DFT results

DFT (r2SCAN) gives rhombohedral Eu6RuO12 (R-3, #148) a magnetisation of 1.66 T and a spin polarisation at Fermi level of 100 %.

DFT (r2SCAN) gives cubic TiFeRuSn (F-43m, #216) a sizes of spin moments (with spin-orbit coupling, Fe) of 1.05 μB.

r²SCAN+rVV10 gives the 99Ru Mössbauer effect in triclinic C16H21ClNRu (P-1, #2) an isomer shift against Ru metal (Ru) of -0.62 mm/s, a quadrupole coupling (Ru) of -1.01 mm/s, a field gradient Vzz (Ru) of -13.0 ×10²¹ V/m² and a field gradient's asymmetry (Ru) of 0.93.

DFT (r2SCAN) gives YFeRuSi2 (I-4m2) a formation energy of -0.7 eV/atom.

r²SCAN+rVV10 gives rhombohedral Pb3(AsO4)Br3 (R3m, #160) a hole mass (in the ab plane) of 6.9 m_e and a hole mass (along c) of 1.6 m_e.

hybrid DFT (HSE06) predicts that trigonal CaMn(PO4)2 (P-3, #147) has a sizes of the largest moments within atomic spheres (Mn) of 2.61 μB.

DFT (r2SCAN) predicts that orthorhombic Ba3Pt3Sn (Cmcm, #63) has a reflectance (450 nm) of 37 %, a reflectance (550 nm) of 47 %, a reflectance (633 nm) of 46 % and a reflectance (650 nm) of 46 %.

DFT (r2SCAN) gives monoclinic Y2Ru2Sn2C (C2/m, #12) an absorption of a small sphere in water (400 to 700 nm) of 16 μm²/μm³ and an absorption of a small sphere in water (700 to 1350 nm) of 6.6 μm²/μm³.

DFT (r2SCAN) gives hexagonal La3RhPdPtSn3 (P-6, #174) a mean Bader basin volume (La) of 21.7 Å³, a mean Bader basin volume (Rh) of 21.6 Å³, a mean Bader basin volume (Pd) of 24.9 Å³, a mean Bader basin volume (Pt) of 27.5 Å³ and a mean Bader basin volume (Sn) of 24.6 Å³.

DFT (r2SCAN) gives tetragonal ZrCo2Si2 (I4/mmm, #139) an electrons per atom (filled shells, Zr 4d) of 3.1, a band centre from the Fermi level (filled shells, Zr 4d) of -2.81 eV, an electrons per atom (filled shells, Co 3d) of 8.0, a band centre from the Fermi level (filled shells, Co 3d) of -2.24 eV, an electrons per atom (filled shells, Si 3p) of 3.0 and a band centre from the Fermi level (filled shells, Si 3p) of -4.20 eV.

DFT (r2SCAN) predicts that Tb2Si2O7 (P-1) has a hole mass (at 19° from the normal to the ac plane) of 8.2 m_e and a hole mass (at 18° from a) of 14 m_e.

DFT (r2SCAN) gives Ca3O2(AsO4) (Cmc21) a gap slope with pressure of -8.1 meV/GPa, a calculated gap slope with log volume of 0.59 eV, a calculated least direct gap slope with log volume of 0.49 eV, a log moment slope with log volume of 0.25 and a hydrostatic bulk modulus of 73.4 GPa.

DFT (r2SCAN) gives monoclinic Zr3ZnIn (P2_1/m, #11) a colour CIELAB (L*) of 77, a colour CIELAB (a*) of 0.00, a colour CIELAB (b*) of 1 and a colour CIELAB (C*) of 2.

DFT (r2SCAN) gives tetragonal YPd7Bi2 (I4/mmm, #139) a field gradient Vzz (Y) of -0.73 ×10²¹ V/m², a field gradient's asymmetry (Y) of 0.00, a field gradient Vzz (Bi) of -19.5 ×10²¹ V/m², a field gradient's asymmetry (Bi) of 0.00, a quadrupole coupling size (Bi) of 199 MHz and a highest NQR line (Bi) of 33.2 MHz.

As measured, C6H6 (Pbca) has a refractive index of 1.62 (film, at 670 nm, 100 K, two-angle laser interferometry). r²SCAN+rVV10 shifted to the HSE06 gap predicts that C6H6 (Pbca) has a refractive index at 589 nm (along a) of 1.73, a refractive index at 589 nm (along b) of 1.75 and a refractive index at 589 nm (along c) of 1.89.

DFT (r2SCAN) predicts that ZrTa2Mn3 (P4/mmm) (remark: metallic, and in good metals electrons carry most of the heat) has a bulk over shear modulus of 2.18, a longitudinal sound speed of 5.38 km/s, a transverse sound speed of 2.87 km/s, a mean sound speed of 3.20 km/s, a Debye temperature of 389 K and a minimum lattice thermal conductivity of 1.0 W/(m K).

r²SCAN+rVV10 predicts that orthorhombic Cs2KTe3 (Cmcm, #63) has a wavelength (dip in reflectance) of 510 nm and a reflectance (dip in reflectance) of 12 %.

DFT (r2SCAN) gives trigonal Rb3Na(TeO3)2 (P-3m1, #164) a nearest neighbours (Te–O) of 1.86 Å, a nearest neighbours (Na–O) of 2.49 Å and a nearest neighbours (Rb–O) of 2.90 Å.

r²SCAN+U gives cubic Ba2NiRhO6 (Fm-3m, #225) a quadrupole coupling size (O) of 7.02 MHz and a highest NQR line (O) of 2.11 MHz.

DFT (r2SCAN) predicts that hexagonal HfZrSbAs (P6_3mc, #186) has a unscreened plasma energy of free electrons of 2.52 eV, a least unscreened plasma energy over polarisations of 2.17 eV, a lowest plasmon of 18.19 eV, a sunlight absorbed by an opaque piece of 48 %, a daylight through a 10 nm film of 27 % and a width of hyperbolic range of 0.00 eV.

DFT (r2SCAN) gives Cr2TeSe2 (Immm) a net magnetic moment of 1.2 μB/atom.

r²SCAN+rVV10 predicts that Se2O5 (P21/c) has a density of 3.72 g/cm³.

r²SCAN+U gives monoclinic Yb2Be2NiSi2O10 (P2_1/c, #14) a site moments (Yb) of 0.93 μB and a site moments (Ni) of -1.69 μB.

DFT (r2SCAN) gives tetragonal BaMg4Sn2 (P4_2/mnm, #136) an elastic constant (C11) of 68.0 GPa, an elastic constant (C12) of 28.4 GPa, an elastic constant (C13) of 20.9 GPa, an elastic constant (C33) of 90.3 GPa, an elastic constant (C44) of 25.0 GPa and an elastic constant (C66) of 19.2 GPa.